{"compound": "cadmium chloride CdCl₂", "space_group": "R-3m", "system": "-1% isotropic strain within the (0001) plane", "method": "DFT (LDA)", "calculated band gap [eV]": 3.16, "observed": "unstrained CdCl2 (R-3m): band gap 6.4 eV (single crystal, near-normal-incidence reflectance)"}
{"compound": "ordered Cd₀.₂Zn₀.₈Te", "space_group": "I-4m2", "system": "+1.5% isotropic strain within the (001) plane", "method": "B3LYP", "calculated band gap [eV]": 1.79}
{"compound": "ordered MoTe₁.₇₅S₀.₂₅", "space_group": "Cm", "system": "-1.5% isotropic strain within the (001) plane", "method": "GLLB-SC", "calculated band gap [eV]": 0.80}
{"compound": "ordered WS₁.₅Se₀.₅", "space_group": "Cm", "system": "+2% isotropic strain within the (100) plane", "method": "PBE+D3(BJ)", "calculated band gap [eV]": 0.75}
{"compound": "AlGa₃P₂As₂", "space_group": "Amm2", "method": "PW91", "calculated band gap [eV]": 0.98}
{"compound": "zirconium tantalum carbide ZrTa₂C₃", "space_group": "P-3m1", "method": "DFT-PBE", "calculated band gap [eV]": 0.00}
{"compound": "rutile TaO2", "space_group": "P42/mnm", "method": "DFT-HSE06", "calculated band gap [eV]": 0.00, "observed": "TaO2 (P42/mnm): band gap 0.3 eV (film, spectroscopic ellipsometry)"}
{"compound": "Ta3NbO10", "space_group": "Amm2", "system": "+1% uniaxial strain along [100]", "method": "DFT-HSE06", "calculated band gap [eV]": 4.14}
{"compound": "Sc3TlB", "space_group": "Pm-3m", "system": "at 6 GPa", "method": "DFT-r2SCAN", "calculated band gap [eV]": 0.00}
{"compound": "aluminum indium nitride Al₂InN₃", "space_group": "P-3m1", "method": "HSEsol", "calculated band gap [eV]": 3.79}
{"compound": "ordered Hf₀.₅Zr₀.₅", "space_group": "P-6m2", "system": "-1% isotropic strain within the (0001) plane", "method": "revPBE", "calculated band gap [eV]": 0.00}
{"compound": "BiNaSTe", "space_group": "Pmm2", "method": "DFT-r2SCAN", "calculated band gap [eV]": 0.00}
{"compound": "lithium nitride Li₃N", "space_group": "P6/mmm", "system": "-1.5% isotropic strain within the (10-10) plane", "method": "PBE0", "calculated band gap [eV]": 2.83, "observed": "unstrained Li3N (P6/mmm): band gap 2.2 eV (300 K)"}
{"compound": "potassium lithium telluride KLiTe", "space_group": "P4/nmm", "system": "-1.5% isotropic strain within the (001) plane", "method": "GW (G0W0 from PBE)", "calculated band gap [eV]": 3.92}
{"compound": "Nb4CN3", "space_group": "Pmm2", "system": "at 3 GPa", "method": "DFT-PBE", "calculated band gap [eV]": 0.00}
{"compound": "Tl2PbSnBr6", "space_group": "P4/m", "system": "at 4 GPa", "method": "GLLB-SC", "calculated band gap [eV]": 1.03}